Calculated properties

According to DFT (LDA), the (101̄0) 4H-SiC surface (hydrogen-terminated film, 8.0 Å thick) has an electron affinity χ of 2.19 eV.
According to DFT-PBEsol, the (001) tetragonal KNa₂SbS₄ surface [#121] (3.9 Å thick film) has an electron affinity χ of 3.82 eV.
According to PBE+D3, a sheet of hexagonal ordered GaTe₀.₅Se₀.₅ [#186] (1 ML) (remark: doubtful) has an electron affinity χ of 3.80 eV.
According to DFT-PBE, the (001) rock-salt PbSe surface (18.6 Å thick film) has an electron affinity χ of 3.66 eV. In experiments on PbSe (Fm-3m), the electron affinity is 4.2 eV.
At the r2SCAN+rVV10 level, a sheet of monoclinic ordered Hf₀.₅Ti₀.₅Se₂ [#12] (2 layers thick) shows an electron affinity χ of 5.45 eV.
At the r2SCAN+rVV10 level, the (0001) α-quartz BeF₂ surface (8.7 Å thick film) shows an electron affinity χ of 2.23 eV.
According to HSE06@PBE, the (112̄0) hexagonal CaFCl surface [#194] (3.9 Å thick film) has an electron affinity χ of 1.78 eV.
According to HSE06@PBE, the (112̄0) trigonal MgBeO₂ surface [#156] (4.5 Å thick film) has an electron affinity χ of 1.88 eV.
According to LAK, the (100) tetragonal ordered Hf₀.₅Zr₀.₅Se₂ surface [#119] (5.3 Å thick film) has an electron affinity χ of 4.83 eV.
According to PBE+D3, the (112̄0) rhombohedral ordered Cd₀.₅Hg₀.₅Se₀.₅Te₀.₅ surface [#160] (8.9 Å thick film) has an electron affinity χ of 4.41 eV.
At the PBE+D3(BJ) level, the (112̄0) rhombohedral Cd₂AsCl surface [#160] (8.8 Å thick film) shows an electron affinity χ of 4.17 eV.
According to HSE06@PBE, a sheet of hexagonal WS₂ [#194] (2 layers thick) has an electron affinity χ of 3.59 eV. As measured, WS2 (R3m) has an electron affinity of 3.62 eV (film, 1 layer, inverse photoemission with UPS).
According to DFT-HSE06, the (100) anatase TiO₂ surface [#141] (5.7 Å thick film) has an electron affinity χ of 4.26 eV. In experiments on TiO2 (anatase, I41/amd), the electron affinity is 3.9 eV.
According to DFT-PBE, a sheet of SiP has an electron affinity χ of 3.95 eV.
According to DFT-HSE06, the (112̄0) 2H-Si surface (hydrogen-terminated film, 3.8 Å thick) has an electron affinity χ of 2.25 eV.
At the DFT-PBEsol level, the V_O⁰ defect in a sheet of NiO₂ (supercell of 36 atoms at an in-plane biaxial strain of -1.5%) (remark: doubtful) shows an electron affinity χ of 7.00 eV.
At the DFT-PBEsol level, a sheet of ordered GaSe₀.₆₂₅Te₀.₃₇₅ (remark: doubtful) shows an electron affinity χ of 3.90 eV.
At the DFT-PBEsol level, the (11-20) surface of InAl2P3 [P3m1] (5.9 Å film) shows an electron affinity χ of 5.03 eV.
According to DFT-PBE, the (100) monoclinic Mg₂ZnO₃ surface [#12] (12.8 Å thick film) has an electron affinity χ of 2.74 eV.
According to HSE06@PBE, the (010) monoclinic GeSi₂N₄ surface [#11] (6.0 Å thick film) has an electron affinity χ of 4.23 eV.
At the DFT (LDA) level, the (112̄0) trigonal ordered Mg₀.₅Zn₀.₅S₀.₅Se₀.₅ surface [#156] (12.1 Å thick film) shows an electron affinity χ of 3.99 eV.
At the DFT-HSE06 level, a sheet of hexagonal InTe [#194] (2 layers thick) shows an electron affinity χ of 3.82 eV.
According to DFT-PBEsol, the (11-20) surface of Al2O3 [R3m] (9.1 Å film) has an electron affinity χ of 3.40 eV. Experimentally, Al2O3 (phase not stated) has an electron affinity of 1 eV.
According to r2SCAN+D4, a sheet of Bi₃SbS₆ (remark: doubtful) has an electron affinity χ of 4.26 eV.
At the PBE0@PBE level, a sheet of AsSbCl3I3 (remark: doubtful) shows an electron affinity χ of 3.30 eV.
At the PBE+D3 level, the (100) tetragonal ordered AlP₀.₅As₀.₅ surface [#115] (6.0 Å thick film) shows an electron affinity χ of 5.09 eV.
According to optB86b-vdW, a sheet of monoclinic MoSeS [#12] (1 ML) has an electron affinity χ of 4.05 eV.
At the DFT (LDA) level, the (112̄0) trigonal Pb₃C₂Ge surface [#156] (4.0 Å thick film) shows an electron affinity χ of 4.42 eV.
At the HSE06@PBE level, the (100) orthorhombic Ga₂AlAsSb₂ surface [#44] (6.4 Å thick film) shows an electron affinity χ of 4.42 eV.
At the r2SCAN+D3(BJ) level, a sheet of Sb4SeTe5 [C2/m] (2 layers) shows an electron affinity χ of 4.34 eV.
According to BLYP, a sheet of ordered W₀.₅Mo₀.₅S₂ has an electron affinity χ of 3.89 eV.
According to DFT (LDA), the (11-20) surface of InGaNAs [R3m] (7.2 Å film) has an electron affinity χ of 4.52 eV.